Computed values

According to DFT-PBEsol, the (010) surface plane of Mo6Nb3W in P21/m, no. 11 (8.9 Å film) has an E_vac − E_F of 4.54 eV.
At the DD-RSH-CAM level, the Hf_Sn defect (6-fold site) in Sn3O4 (tritin tetraoxide) in P21/c, no. 14 (1 in 12) shows a theoretical largest spacing between adjacent energy levels near the Fermi level of 2.872 eV and a theoretical energy gap between occupied and unoccupied states of 2.872 eV. Measurements on Sn3O4 (P21/c) find a band gap of 2.61 eV (nanostructure, diffuse reflectance).
At the DFT-r2SCAN level, ordered YIr2Ge0.5Si1.5 in P-4m2, no. 115 shows a density of states within about 0.4 eV of the Fermi energy of 0.434 states/eV per atom.
At the r²SCAN+D3(BJ)-ATM level, the Au_Mg defect in Mg2O4Zr in I41/amd, no. 141 (1 in 8) (remark: doubtful: it includes the strain energy of another functional's geometry) shows a substitution energy of 7.88 eV.
According to DFT-r2SCAN, a neutral Hf vacancy (site 1 of 3) in MgHf3Pd4 in P4/mmm (32-atom cell) has a density of states within about 0.4 eV of the Fermi energy of 0.623 states/eV per atom.
At the DFT-HSE06 level, SrCO3 (strontium carbonate) in Ama2, no. 40 shows a theoretical largest spacing between adjacent energy levels near the Fermi level of 6.293 eV and a theoretical energy gap between occupied and unoccupied states of 6.293 eV.
According to DFT-HSE06, a (100) film of Ni7Pd5 (about 12 Å thick ({10-12} on the underlying hexagonal axes)) (remark: doubtful) has an E_vac − E_F of 4.36 eV.
According to DFT-PBEsol, Al2PtRh in P4/mmm, no. 123 has a theoretical band gap of 0.00 eV.
At the DFT-PBEsol level, the Pb_Ga defect in D03 Fe3Ga in Fm-3m, no. 225 (1 in 8) shows a substitution energy of 2.42 eV.
According to EV93, LaMn2Rh3 in P6/mmm, no. 191 has a density of states within about 0.4 eV of the Fermi energy of 0.730 states/eV per atom, a spin polarization near E_F of 16.42 % and a highest spin moment of any atom of 3.440 μ_B.
According to DFT-PBEsol, the v_P^× defect (site 2 of 2) in Al4AsNP2 in Cm, no. 8 (32-atom cell) has an avg. 1NN radial relaxation around the defect (+ outward, − inward) of -0.216 Å and a largest displacement of a host atom of 0.370 Å.
According to LDA (VWN), BaO8Sn3Sr in Cm, no. 8 (remark: doubtful: it includes the strain energy of another functional's geometry) has an energy of mixing ΔE_mix (reference states: Ba2Sn3O8 and Sr2Sn3O8, both in space group C2/m) of 7.180 meV/atom.